DFT results

r2SCAN, of the electrons alone, at long wavelengths run on HgSiO2 (Fd-3m) finished: RI = 2.317, linear birefringence = 0.000
r2SCAN, of the electrons alone, at long wavelengths run on Ta2O5 (I-4) finished: RI = 2.149, linear birefringence = 0.057 [experiment: Ta2O5 (phase not stated): refractive index = 2.27 (at 488 nm)]
r2SCAN, of the electrons alone, at long wavelengths run on cubic AlCo4LiO8 (F-43m, no. 216) finished: RI = 2.409, linear birefringence = 0.000
r2SCAN, of the electrons alone, at long wavelengths run on BeSnF4 (P21) finished: RI = 1.586, linear birefringence = 0.051
r2SCAN, of the electrons alone, at long wavelengths run on triclinic O9Y2Zr3 (P1, no. 1) finished: RI = 2.117, linear birefringence = 0.031
r2SCAN, of the electrons alone, at long wavelengths run on jalpaite (Ag3CuS2) finished: RI = 3.140, linear birefringence = 0.010
r2SCAN, of the electrons alone, at long wavelengths run on trigonal Bi2O2Se (P-3, no. 147) finished: RI = 3.017, linear birefringence = 0.160
r2SCAN, of the electrons alone, at long wavelengths run on monoclinic La2LiO6V (P21/c, no. 14) finished: RI = 2.353, linear birefringence = 0.020
r2SCAN, of the electrons alone, at long wavelengths run on monoclinic Ge2O6Ti (C2, no. 5) finished: RI = 1.757, linear birefringence = 0.075
r2SCAN, of the electrons alone, at long wavelengths run on rhombohedral CaF6Si (R3, no. 146) finished: RI = 1.391, linear birefringence = 0.012
r2SCAN, of the electrons alone, at long wavelengths run on YO(IO3) (Pca21) finished: RI = 2.058, linear birefringence = 0.118
r2SCAN, of the electrons alone, at long wavelengths run on enargite-type Cu3PSe4 finished: RI = 3.542, linear birefringence = 0.107
r2SCAN, of the electrons alone, at long wavelengths run on orthorhombic CLiNS (Pmn21, no. 31) finished: RI = 1.799, linear birefringence = 0.334
r2SCAN, of the electrons alone run on zinc-blende GaAs (F-43m) finished: RI = 3.410, linear birefringence = 0.000 [experiment: refractive index = 3.4 (zincblende, 300 K)]
HSE06, of the electrons alone, at long wavelengths run on RbVMoO6 (P1) finished: RI = 1.973, linear birefringence = 0.164
r2SCAN, of the electrons alone, at long wavelengths run on monoclinic BNaO2 (P21/c, no. 14) finished: RI = 1.466, linear birefringence = 0.132 [experiment: BNaO2 (R-3c): refractive index = 1.461 (at 589 nm, least principal value)]
r2SCAN, of the electrons alone, at long wavelengths run on KMgBO3 (P213) finished: RI = 1.540, linear birefringence = 0.000
r2SCAN, of the electrons alone, at long wavelengths run on orthorhombic AlF4Li (Cccm, no. 66) finished: RI = 1.332, linear birefringence = 0.014
r2SCAN, of the electrons alone, at long wavelengths run on rhombohedral N4NaScTi2 (R-3m, no. 166) finished: RI = 3.053, linear birefringence = 0.983
r2SCAN, of the electrons alone, at long wavelengths run on monoclinic BBaHgO3 (C2/m, no. 12) finished: RI = 1.911, linear birefringence = 0.212
r2SCAN, of the electrons alone, at long wavelengths run on rhombohedral LiP3Zn4 (R3m, no. 160) finished: RI = 3.373, linear birefringence = 0.049
r2SCAN, of the electrons alone, at long wavelengths run on cubic HfMo2O8 (P213, no. 198) finished: RI = 1.867, linear birefringence = 0.000
r2SCAN, of the electrons alone, at long wavelengths run on cubic K2O3Pb2 (I213, no. 199) finished: RI = 2.165, linear birefringence = 0.000
r2SCAN, of the electrons alone, at long wavelengths run on CsHgNbTe4 (I-4) finished: RI = 2.624, linear birefringence = 0.260
r2SCAN, of the electrons alone, at long wavelengths run on CaPa2N4 (Fd-3m) finished: RI = 2.516, linear birefringence = 0.000
r2SCAN, of the electrons alone run on trirutile-type Al2O6Te finished: RI = 1.882, linear birefringence = 0.070
r2SCAN, of the electrons alone, at long wavelengths run on tetragonal AuF4Na (P4/mcc, no. 124) finished: RI = 1.594, linear birefringence = 0.094
r2SCAN, of the electrons alone, at long wavelengths run on orthorhombic Li2O5Ti2 (Ccc2, no. 37) finished: RI = 1.786, linear birefringence = 0.052
r2SCAN, of the electrons alone, at long wavelengths run on cubic BiF6Xe2Y (Fm-3m, no. 225) finished: RI = 1.720, linear birefringence = 0.000
r2SCAN, of the electrons alone, at long wavelengths run on Cs14Zr7AsF39 (P3) finished: RI = 1.598, linear birefringence = 0.169
r2SCAN, of the electrons alone, at long wavelengths run on NdScO3 (Pnma) finished: RI = 2.128, linear birefringence = 0.055 [experiment: NdScO3 (Pnma): refractive index = 2.15 (film, ellipsometry at 400 nm)]
r2SCAN, of the electrons alone, at long wavelengths run on TbBS3 (Pna21) finished: RI = 2.499, linear birefringence = 0.078